First-principles data

* TiMoB in Cmcm: r2SCAN density 7.04 g cm⁻³, formation energy with respect to competing phases 3 meV per atom, cohesive energy (E_coh) 6.13 eV atom⁻¹, total DOS at the Fermi energy 0.47 per eV per atom
* SrAsBr in P21/m, monoclinic: r2SCAN+rVV10 density 5.00 g cm⁻³, formation energy with respect to competing phases -13 meV per atom, cohesive energy (E_coh) 3.86 eV atom⁻¹, total DOS at the Fermi energy 0.03 per eV per atom
* Zn(NH3)CN2 in P212121, orthorhombic: r2SCAN+rVV10 magnetic moment per atom 0.00 μ_B/atom
* ThNbB4 in P6/mmm: PBEsol magnetic moment per atom 0.00 μ_B/atom
* NiGa2 in Fm-3m, cubic, wavelength: 800, thickness: 10: PBE, from the optical spectrum Drude plasma energy ħω_p 8.16 eV
* RbCaIrH6 in P63mc, hexagonal: r2SCAN static dielectric constant 7.4
* Hf2NBr2 in P-3m1, trigonal: r2SCAN+rVV10 width of the spectral range with hyperbolic behavior 0.81 eV, chroma C* 13, CIE L* 69, a* (redness/greenness) -3, color coordinate b* 12, minimum plasma energy over polarizations 0.67 eV
* antimony oxychloride in P21/m, monoclinic: r2SCAN+rVV10 density 4.38 g cm⁻³, formation energy with respect to competing phases 23 meV per atom, cohesive energy (E_coh) 3.63 eV atom⁻¹ [experiment: SbOCl (P21/c): density 4.31 g/cm³ (directly measured density)]
* Cs2TiOF4 in P4mm, tetragonal: G₀W₀@r2SCAN, before the exciton calculated fundamental gap from G0W0 without electron–hole interaction 7.66 eV
* Tl2U2O7 in C2/m, monoclinic: HSE06 calculated band gap 3.14 eV
* Ru2HfGa in Fm-3m, cubic: r2SCAN calculated band gap 0.00 eV
* K3Ca2SbO6 in C2/m, monoclinic: HSE06 calculated smallest direct gap 4.71 eV, calculated fundamental gap including spin–orbit effects 4.51 eV
* Be2GeO4 in I-42d, tetragonal, temperature: 900, bands: hse06, carriers: electrons, doping: 19: r2SCAN's bands fitted to HSE06's (with spin-orbit coupling) Eg used (HSE06+SOC) 6.01 eV
* YInGa2 in P4/mmm: r2SCAN magnetic moment per atom 0.00 μ_B/atom
* K2NiTe in Cmcm, orthorhombic: r2SCAN+rVV10 (remark: without LO-TO splitting) highest-frequency Γ mode without LO–TO splitting 252 1/cm
* silver aluminate in Pna21, orthorhombic: HSE06 calculated band gap 2.39 eV [experiment: band gap 2.95 eV (powder)]
* PtCu7 in Fm-3m: r2SCAN+rVV10 calculated band gap 0.00 eV
* La3MgS4 in Pm-3m, cubic: r2SCAN+rVV10 E_f -2.12 eV atom⁻¹
* CuAuBr4 in P42/m, tetragonal: r2SCAN+rVV10 V/N 29.1 Å³/atom
* RbAlSiTe4 in I222, orthorhombic: DD-r2SCANH with spin-orbit coupling offset of the lowest direct gap above the band gap computed with DD-r²SCANH 0.00 eV
* Ba3PbSe4 in Pm-3m, cubic: r2SCAN+rVV10 V/N 34.3 Å³/atom
* Hf2BiP in P63/mmc, hexagonal: r2SCAN ρ(300 K) 33.0 μΩ cm
* Ti2B2N in R-3m, rhombohedral: r2SCAN density 4.88 g cm⁻³, cohesive energy (E_coh) 6.68 eV atom⁻¹, total DOS at the Fermi energy 0.34 per eV per atom
* LiZn2Ga in Fm-3m: PBE magnetic moment per atom 0.00 μ_B/atom